Within r2SCAN+U+rVV10, TaVO5 [P21/c, no. 14] (remark: without LO-TO splitting) is found to have a highest phonon wavenumber at q = 0 (without LO–TO splitting) of 1065 cm-1. Within r2SCAN+rVV10, Bi2VTe4 [R-3m, no. 166] (remark: without LO-TO splitting) is found to have a highest phonon wavenumber at q = 0 (without LO–TO splitting) of 178 cm-1. RbKBa2Ti2Nb2O12 [Pm, no. 6] was studied in r²SCAN (remark: without LO-TO splitting), where its highest phonon wavenumber at q = 0 (without LO–TO splitting) equals 832 cm-1. Within r²SCAN, NaAl3O6H2 [R-3m, no. 166] (remark: without LO-TO splitting) is found to have a highest phonon wavenumber at q = 0 (without LO–TO splitting) of 1965 cm-1. Bi2SnTe4 [R-3m, no. 166] was studied in r2SCAN+rVV10 (remark: without LO-TO splitting), where its highest phonon wavenumber at q = 0 (without LO–TO splitting) equals 143 cm-1. In the lab, it shows a highest zone-centre phonon of 131 cm⁻¹ (single crystal, Raman at 514 nm). BAsO3 [Pna21] was studied in r²SCAN (remark: without LO-TO splitting), where its highest phonon wavenumber at q = 0 (without LO–TO splitting) equals 1399 cm-1. Within r2SCANh, BiScS3 [Pnma, no. 62] (remark: without LO-TO splitting) is found to have a highest phonon wavenumber at q = 0 (without LO–TO splitting) of 339 cm-1. Within r²SCAN, lithium metavanadate [P21/c, no. 14] (remark: without LO-TO splitting) is found to have a highest phonon wavenumber at q = 0 (without LO–TO splitting) of 1038 cm-1. Within r2SCANh, Hf3O3N2 [Cmcm] (remark: without LO-TO splitting) is found to have a highest phonon wavenumber at q = 0 (without LO–TO splitting) of 742 cm-1. Within r²SCAN, Cu(BF4)F [P21/c, no. 14] (remark: without LO-TO splitting) is found to have a highest phonon wavenumber at q = 0 (without LO–TO splitting) of 1187 cm-1. orthorhombic lithium superoxide was studied in r²SCAN (remark: without LO-TO splitting), where its highest phonon wavenumber at q = 0 (without LO–TO splitting) equals 1232 cm-1. Rb2Sn4TeBr8 [I4/m, no. 87] was studied in HSEsol (remark: without LO-TO splitting), where its highest phonon wavenumber at q = 0 (without LO–TO splitting) equals 182 cm-1.